Simulation summary

Task: estimate the PET-MAD-S 1.6 (machine-learned potential) result for Au4 P3 Pb2 Sb1 in Cm (+1% uniaxial deformation along [100]).
Answer: mean atomic volume 23.6 Å^3/atom

Q: What does PBE give for Ga2 O5 Ti1 in C2/c?
A: The mean atomic volume is 10.5 Å^3/atom.

Q: What does PBE give for Cd2 Se1 Te1 in P3m1?
A: The mean atomic volume is 33.1 Å^3/atom.

Q: What does GFN1-xTB (tight binding) give for Ge2 Si1 in Pmn2$_{1}$?
A: The mean atomic volume is 23.5 Å^3/atom.

In the lab, KI (Fm-3m) shows a volume of 43.78 Å³/atom (diffraction).
Q: What does PBE+D3(BJ) give for B1 potassium iodide?
A: The mean atomic volume is 42.9 Å^3/atom.

Task: estimate the MACE-MPA-0+D3(BJ) (machine-learned potential) result for Al3B5N8 in Amm2.
Answer: mean atomic volume 10.4 Å^3/atom

Task: estimate the PBEsol result for SrHfO3 in R3m.
Answer: mean atomic volume 13.9 Å^3/atom

Q: What does EAM (force field) give for Ag9 Ni1 in P-6m2?
A: The mean atomic volume is 16.7 Å^3/atom.

Task: estimate the PET-OMAD-S (machine-learned potential) result for Ag11 Cu1 Sn4 in Fmm2 (+1.5% isotropic strain within the (010) plane).
Answer: mean atomic volume 18.0 Å^3/atom

Task: estimate the LDA result for Nb1 O4 W1 in I-4m2 (+1.5% uniaxial deformation along [100]).
Answer: mean atomic volume 10.9 Å^3/atom

Task: estimate the PET-OMat-S (machine-learned potential) result for C2 Hf1 Mo1 V1 in R3m.
Answer: mean atomic volume 12.1 Å^3/atom

Task: estimate the PBE result for Ba2 I2 S1 in Ibam (-1.5% uniaxial deformation along [010]).
Answer: mean atomic volume 46.0 Å^3/atom